Calculated properties

GGA-PBE run on CdHgZn6S8 (P3m1), +2.25% shear strain between [11-20] and [1-100] finished: electron effective mass m* = 0.17 m0
SevenNet-0+D3(BJ) (machine-learned potential) run on orthorhombic AsNbO₄ (Pmn2₁) finished: mean atomic volume = 14.3 Å3/atom
GGA-PBEsol run on AlBiO4 (P-421m) finished: E_form = -1.63 eV per atom
PET-MAD-S 1.6 (machine-learned potential) run on rhombohedral Ta₃W₂C₅ (R-3m), under biaxial strain of -1.5% in the (0001) plane finished: mean atomic volume = 10.6 Å3/atom
GGA-PBE run on Bi₂SbAsSe₃Te₃, ultrathin sheet, under an in-plane biaxial strain of -1% finished: computed band gap = 0.79 eV
LAK run on rhombohedral Pt₃PO₄F₃ (R3) finished: computed band gap = 0.98 eV
SevenNet-l3i5 (machine-learned potential) run on orthorhombic Hf₂TaGeO₈ (Pmm2) finished: E_form = -2.72 eV per atom
r²SCAN run on orthorhombic Nb₃MoO₈ (Cmmm) (remark: doubtful: the cells may be in different spin or electronic states, so their differences needn't come from the stated change) finished: magnetic moment = 0.25 μ_B/atom
r²SCAN run on trigonal SnSi₁₁ (P3m1), under biaxial strain of -1.5% in the (0001) plane finished: N(E) within ~0.4 eV of E_F = 0.065 states/eV per atom, ΔE vs. the undeformed cell = 6.703 meV atom⁻¹, direction-averaged in-plane stress σ_ip (positive for tension) = -3.459 GPa
GGA-PBE run on cubic PdCd₃ (Pm-3m) finished: mean atomic volume = 19.1 Å3/atom
r²SCAN run on TaNb3N4 (P3m1) finished: N(E) within ~0.2 eV of E_F = 0.252 states/eV per atom
GGA-PBE run on tetragonal RuCoNi (I4mm) finished: N(E) within ~0.2 eV of E_F = 1.410 states/eV per atom, average band velocity magnitude at E_F = 3.017 10⁵ m/s, spin polarisation in the vicinity of the Fermi level = -3.84 %, maximum spin magnetic moment on a single atom = 0.928 μ_B
GGA-PBEsol run on filled skutterudite LaFe₄Sb₁₂, under biaxial strain of +1.5% in the (111) plane finished: computed band gap = 0.00 eV; vs lab value: unstrained LaFe4Sb12 (Im-3): band gap = 0 eV (a metal, no gap)
PBE+D3 run on GeSi2O6 (C2), -4.5% biaxial strain in the (001) plane (remark: doubtful) finished: hole conductivity effective mass (directional harmonic mean) = 2.463 m0
PET-OMAD-S+D3(BJ) (machine-learned potential) run on tetragonal SrHfS₃ (strontium hafnium sulfide) (P4mm) finished: mean atomic volume = 23.4 Å3/atom
PET-OMat-S (machine-learned potential) run on rhombohedral Li₄AgInPb₂ (R-3m) finished: mean atomic volume = 19.7 Å3/atom
GGA-PBEsol run on tetragonal RbCuMgF₄ (P4/mmm) finished: density = 3.676 g/cm3, mean nearest-neighbor separation = 2.153 Å, a-axis lattice constant = 4.092 Å, c = 6.727 Å, average distance from the Cu site to its 4 nearest neighbors = 2.046 Å
DFT-LDA run on wurtzite cuprous chloride (P6₃mc), under biaxial strain of -3% in the (0001) plane (remark: without LO-TO splitting) finished: maximum zone-center phonon frequency (no LO-TO splitting) = 306 1/cm; vs lab value: unstrained CuCl (F-43m): highest zone-centre phonon = 173 cm⁻¹ (single crystal, 80 K, Raman)
GGA-PBE run on cubic ordered CsI₀.₅Br₀.₅ (Fm-3m), under biaxial strain of +1.6% in the (001) plane finished: computed min. direct gap = 4.162 eV
GGA-PBE run on ScAg2Cd (Fm-3m) finished: mean atomic volume = 19.5 Å3/atom
DFT-LDA run on tetragonal ordered Sc₀.₅Ga₀.₅N (P4/mmm), lattice fixed to that of ScInN₂ finished: mean nearest-neighbor separation = 2.258 Å, average distance from the Ga site to its 6 nearest neighbors = 2.267 Å
GGA-PBEsol run on Cd5S2SeTe2 (R3m), -0.75% uniaxial strain along [0001] finished: mean atomic volume = 28.9 Å3/atom
r²SCANh run on monoclinic YSc₄N₅ (C2/m) finished: computed min. direct gap = 1.802 eV
GGA-PBE run on hexagonal YGaO₃ (P6₃/mmc) finished: hole conductivity effective mass (directional harmonic mean) = 1.185 m0, G_VRH = 70.44 GPa, E_Hill = 184.2 GPa, single-crystal elastic constant C11 = 231.4 GPa, single-crystal elastic constant C12 = 105.9 GPa